{"formula": "ordered ZnS0.6Te0.4", "sg": "I-4m2, #119", "xc": "Stillinger-Weber (force field)", "cell volume per atom [A^3/atom]": 23.3}
{"formula": "Ni2PtRhGe2", "sg": "P4mm, #99", "xc": "PBEsol", "cell volume per atom [A^3/atom]": 13.1}
{"formula": "RhLiNa2H6", "sg": "P-3m1, #164", "case": "-0.8% biaxial strain in the (0001) plane", "xc": "PBEsol", "cell volume per atom [A^3/atom]": 11.3}
{"formula": "IrLi2Sb", "sg": "F-43m, #216", "xc": "r2SCAN", "cell volume per atom [A^3/atom]": 15.0}
{"formula": "B2 RhAl", "sg": "Pm-3m", "xc": "r2SCAN", "cell volume per atom [A^3/atom]": 13.2}
{"formula": "BaWAs3", "sg": "C2/m", "case": "at 3 GPa", "xc": "PBEsol", "cell volume per atom [A^3/atom]": 26.2}
{"formula": "CuY2Lu", "sg": "P4/mmm, #123", "xc": "SevenNet-0 (machine-learned potential)", "cell volume per atom [A^3/atom]": 26.5}
{"formula": "AlB2N3", "sg": "P63mc, #186", "case": "-0.5% biaxial strain in the (0001) plane", "xc": "PBEsol", "cell volume per atom [A^3/atom]": 7.3}
{"formula": "Sn2Au2Ba", "sg": "P21/m, #11", "xc": "PBEsol", "cell volume per atom [A^3/atom]": 25.5, "lab value": "Sn2Au2Ba (P4/nmm): volume = 25.76 Å³/atom (273 K, diffraction)"}
{"formula": "In2Ni4YLa", "sg": "P-6m2, #187", "xc": "HSE06", "cell volume per atom [A^3/atom]": 18.8}
{"formula": "ScZrN2", "sg": "P4/mmm", "xc": "PBEsol", "cell volume per atom [A^3/atom]": 11.4}
{"formula": "PtZnSb", "sg": "F-43m, #216", "xc": "HSE06", "cell volume per atom [A^3/atom]": 19.8}
{"formula": "Al3VNb2", "sg": "C2/m, #12", "xc": "PET-OMat-S (machine-learned potential)", "cell volume per atom [A^3/atom]": 16.1}
{"formula": "Ag8BC3", "sg": "Pm-3m, #221", "xc": "PET-OMAD-S (machine-learned potential)", "cell volume per atom [A^3/atom]": 14.0}
{"formula": "Zn2CdS3", "sg": "Cc, #9", "xc": "PBEsol", "cell volume per atom [A^3/atom]": 20.9}
{"formula": "Ga2Cu2ScY", "sg": "P-3m1, #164", "case": "at 6 GPa", "xc": "LDA", "cell volume per atom [A^3/atom]": 16.0}